Computed values

* MgAl2Se4 (R-3m, rhombohedral): rev-vdW-DF2 enthalpy of formation -1.0 eV/atom
* Ca2Si3O8 (P21/c, monoclinic): r2SCAN enthalpy of formation -3.2 eV/atom
* Hf5Mo3O19 (P-1, triclinic): r2SCAN enthalpy of formation -3.0 eV/atom
* LaAcN2 (Pc, monoclinic): r²SCAN+rVV10 enthalpy of formation -1.5 eV/atom
* Ta5Ge3B (P63/mcm, hexagonal): r2SCAN enthalpy of formation -0.5 eV/atom
* Sr2NiPdB2N2 (Pccm, orthorhombic): r2SCAN enthalpy of formation -0.9 eV/atom
* Y11PdW12O48 (Pm, monoclinic): r²SCAN+U enthalpy of formation -2.8 eV/atom
* Cs2RbMg2Cl7 (I4/mmm, tetragonal): r²SCAN+rVV10 enthalpy of formation -2.3 eV/atom
* Ba12Lu22AgScO48 (P1, triclinic): r2SCAN enthalpy of formation -3.4 eV/atom
* AgCuMgSiTe3Se (Pc, monoclinic): r²SCAN+rVV10 enthalpy of formation -0.4 eV/atom
* Eu4ZrN4 (C2/m, monoclinic): r2SCAN enthalpy of formation -1.3 eV/atom
* In2V2O7 (Fd-3m): r2SCAN enthalpy of formation -2.2 eV/atom
* V5W3Re10Al2 (I4/mmm, tetragonal): r2SCAN enthalpy of formation -0.3 eV/atom
* CePt8 (I4/mmm, tetragonal): r2SCAN enthalpy of formation -0.4 eV/atom
* Bi12CuIn19O48 (P-1): HSEsol enthalpy of formation -1.4 eV/atom
* anatase-type ZrO2 (I41/amd, tetragonal): PBEsol enthalpy of formation -3.5 eV/atom [measured: ZrO2 (P21/c): formation enthalpy = -1101 kJ/mol (at 298.15 K)]
* Ba2AgWO6 (I4/m, tetragonal): r2SCAN enthalpy of formation -2.4 eV/atom
* GeMo2Te4Cl2 (P-3m1, trigonal): rev-vdW-DF2 enthalpy of formation -0.4 eV/atom
* Li12Mo5O20(AsO4) (P1): r2SCAN enthalpy of formation -2.2 eV/atom
* TiMoGa6 (P4/mmm, tetragonal): r2SCAN enthalpy of formation -0.3 eV/atom
* Sr2Sc7Hf2In3C3O2 (P4mm): r2SCAN enthalpy of formation -1.2 eV/atom
* K2Se3S22 (C2, monoclinic): r²SCAN+rVV10 enthalpy of formation -0.1 eV/atom
* BaLaLuRuSiO3 (P4/nmm, tetragonal): r2SCAN enthalpy of formation -2.6 eV/atom
* Ti2NiCu3Al2 (Pn-3m): r2SCAN enthalpy of formation -0.4 eV/atom
* BaAlF5 (P21/c, monoclinic): r2SCAN enthalpy of formation -4.1 eV/atom
* Zr10Ru3N6 (I4/mmm, tetragonal): r2SCAN enthalpy of formation -1.5 eV/atom
* MgMnCr5Te8 (C2/m, monoclinic): r2SCAN enthalpy of formation -0.5 eV/atom
* Si (I-43m): r2SCAN enthalpy of formation 0.1 eV/atom
* Nd6ScMg22 (R3m): r2SCAN enthalpy of formation -0.1 eV/atom
* Mg2ZnAs2 (P42mc, tetragonal): r²SCANh enthalpy of formation -0.6 eV/atom
* Ga15BiSb16 (I-43m, cubic): r²SCAN+rVV10 enthalpy of formation -0.1 eV/atom
* BiSe (R-3m, rhombohedral): r²SCAN+D4 enthalpy of formation -0.2 eV/atom [measured: BiSe (P-3m1): formation enthalpy = -44 kJ/mol, or -0.228 eV/atom (298.15 K, solution calorimetry)]